First-principles data

crystal & symmetry & theory & remark & result & expt. \\
\hline
Ag2MnSnS4 & Pmn2_1, No. 31 & HSE06 & - & maximum local moment m_max 4.33 μB; net magnetization 0.00 T; energy of the lowest non-ferromagnetic order relative to the ferromagnetic state -3 meV per magnetic atom & - \\
Cr2(PO4)(P2O7) & Cc, No. 9 & HSE06 & the magnetic order is undecided & maximum local moment m_max 2.36 μB; net magnetization 0.30 T; energy of the lowest non-ferromagnetic order relative to the ferromagnetic state 1 meV per magnetic atom & - \\
DyMnSi & Pnma, No. 62 & r2SCAN & 4f moments left out & maximum local moment m_max 3.62 μB; net magnetization 0.00 T; spin polarization ratio at the Fermi energy (absolute value) 0.00 %; energy of the lowest non-ferromagnetic order relative to the ferromagnetic state -132 meV per magnetic atom & ordered moment 9.1 μB (for Dy, give or take 0.2, at 2 K, by neutron diffraction, on a powder) \\
TaCo4Al3 & I4/mmm & r2SCAN & - & maximum local moment m_max 0.77 μB; net magnetization 0.27 T; spin polarization ratio at the Fermi energy (absolute value) 45 %; energy of the lowest non-ferromagnetic order relative to the ferromagnetic state 19 meV per magnetic atom & - \\
CdVO3 & Pnma, No. 62 & r2SCAN+U & - & maximum local moment m_max 0.73 μB; net magnetization 0.17 T; energy of the lowest non-ferromagnetic order relative to the ferromagnetic state 1 meV per magnetic atom & net moment 0.2 μB/atom (roughly, at 2 K, by SQUID magnetometry, on a polycrystal) \\
NbV3O8 & Cmmm, No. 65 & HSE06 & the magnetic order is undecided & maximum local moment m_max 1.50 μB; net magnetization 0.38 T; energy of the lowest non-ferromagnetic order relative to the ferromagnetic state 1 meV per magnetic atom & - \\
manganese(II) orthosilicate & Pnma, No. 62 & HSE06 & - & maximum local moment m_max 4.26 μB; net magnetization 0.00 T; energy of the lowest non-ferromagnetic order relative to the ferromagnetic state -27 meV per magnetic atom & ordered moment 4.33 μB (tephroite, single crystal, for Mn, 20 K, M2 site, antiferromagnetic component, in applied magnetic field, polarized neutron diffraction) \\
MoMnP & Pnma & r2SCAN & - & maximum local moment m_max 2.31 μB; net magnetization 0.00 T; spin polarization ratio at the Fermi energy (absolute value) 0.00 %; energy of the lowest non-ferromagnetic order relative to the ferromagnetic state -78 meV per magnetic atom & - \\
W3MnB3 & Cmcm, No. 63 & r2SCAN & the magnetic order is undecided & maximum local moment m_max 1.84 μB; net magnetization 0.30 T; spin polarization ratio at the Fermi energy (absolute value) 1 %; energy of the lowest non-ferromagnetic order relative to the ferromagnetic state 1 meV per magnetic atom & - \\
BaGdZn2Ge2 & P6_3/mmc, No. 194 & r2SCAN & - & maximum local moment m_max 7.11 μB; net magnetization 0.00 T; spin polarization ratio at the Fermi energy (absolute value) 0.00 %; energy of the lowest non-ferromagnetic order relative to the ferromagnetic state -11 meV per magnetic atom & - \\
DyCr2Si2C & P4/mmm, No. 123 & PBEsol & 4f moments left out; the magnetic order is undecided & maximum local moment m_max 0.43 μB; net magnetization 0.14 T; spin polarization ratio at the Fermi energy (absolute value) 33 %; energy of the lowest non-ferromagnetic order relative to the ferromagnetic state 3 meV per magnetic atom & - \\
Sc2Mn3Cu9Sb7 & P-6 & r2SCAN & the magnetic order is undecided & maximum local moment m_max 4.20 μB; net magnetization 0.00 T; spin polarization ratio at the Fermi energy (absolute value) 0.00 %; energy of the lowest non-ferromagnetic order relative to the ferromagnetic state -103 meV per magnetic atom & - \\
sarcopside Fe3(PO4)2 & P21/c & r2SCAN+U & the magnetic order is undecided & maximum local moment m_max 3.49 μB; net magnetization 0.31 T; energy of the lowest non-ferromagnetic order relative to the ferromagnetic state -9 meV per magnetic atom & - \\
LaCoAs2 & P4/nmm & r2SCAN & - & maximum local moment m_max 1.11 μB; net magnetization 0.00 T; spin polarization ratio at the Fermi energy (absolute value) 0.00 %; energy of the lowest non-ferromagnetic order relative to the ferromagnetic state -11 meV per magnetic atom & - \\
Mn3V2Si3O12 garnet & - & r2SCAN+U & the magnetic order is undecided & maximum local moment m_max 4.40 μB; net magnetization 1.07 T; energy of the lowest non-ferromagnetic order relative to the ferromagnetic state 0.0 meV per magnetic atom & - \\
CoNb2(P2O7)3 & P21/c & r2SCAN+U & the magnetic order is undecided & maximum local moment m_max 2.65 μB; net magnetization 0.09 T; energy of the lowest non-ferromagnetic order relative to the ferromagnetic state 0.0 meV per magnetic atom & - \\